Formula, Symmetry, System, experimental value, Functional, Remark, Result
Fe₂SbAsS₂, Pc, -, -, DFT (PBE), -, lowest zone-centre optic mode frequency (negative when imaginary) 116.7 1/cm
ferroelectric LiNbO₃, -, -, "electronic permittivity 4.5 (single crystal, at 1060 nm, square of refractive index at 1.06 um), refractive index 2.286 (single crystal, n0), size of the birefringence 0.086 (single crystal, at 633 nm)", DFT (PBEsol), -, mean clamped-ion dielectric constant 5.483; long-wavelength refractive index n∞ averaged over polarisation directions 2.342; optical anisotropy Δn (ne − no) -0.036
ordered NaTa₀.₅Nb₀.₅O₃, R3, -, -, WC, -, calculated bandgap 2.70 eV
orthorhombic ZnGeN₂, -, -, -, DFT (PBEsol), doubtful: it includes the strain energy of another functional's geometry, E_form -0.29 eV per atom
cubic SrF₂, Fm-3m, -, volume 15.54 Å³/atom (diffraction), PBE+D3(BJ), -, volume 16.6 Å³ per atom
Al₃As₂Sb, Imm2, "(010) slab, film 18.6 angstroms in thickness", -, DFT (PBEsol), -, calculated bandgap 0.47 eV
Pb₃ZrTi₂O₉, P4mm, "neutral lead vacancy (V_Pb) (site 3 of 3), supercell of 30 atoms", -, HSE06 hybrid DFT, doubtful, total magnetization of the cell 0.000 μ_B
CoNiSi₂, Pmc2₁, "(010) slab, film 17.3 angstroms in thickness", -, DFT (PBEsol), -, surface energy γ 3.29 J m-2
ordered Ga₀.₅Al₀.₅As₀.₅Sb₀.₅, R3m, -, -, DFT-LDA, -, bulk modulus B 64 GPa
WP2, Cmc21, "(010) surface, 16.7 Å film", -, revPBE, -, density of states within about 0.2 eV of the Fermi energy 0.310 states/eV per atom
TiNbCN, R3m, -, -, r2SCAN meta-GGA, -, unit cell dimension a 3.081 Å; lattice parameter c 15.22 Å
GaAlO₃, R3m, "isolated sheet, 2-layer-thick film", -, DFT-LDA, doubtful, electron work function 8.94 eV
SnPb₂Se₂Te, C2/m, "gallium atom occupying a tin lattice site (Ga_Sn), substituted fraction x = 1/5", -, LAK, "doubtful: the cells may differ in a second way, such as a distortion that only some of them made, so their differences needn't come from the stated change", calculated largest energy gap near the Fermi level 0.405 eV
ZnSiP₂, P3m1, "(11-20) slab, film 7.5 angstroms in thickness", -, DFT (PBEsol), -, EA 4.71 eV
TiO₂, P6₂22, "(10-11) slab, film 7.8 angstroms in thickness", "TiO2 (rutile, P42/mnm): mean surface energy 2.2 J/m² (surface enthalpy)", CHGNet 0.3.0 (machine-learned potential), -, surface energy γ 0.28 J m-2
Al5N2P2As, R3m, "(11-20) surface, 5.4 Å film", -, DFT (PBEsol), -, EA 4.66 eV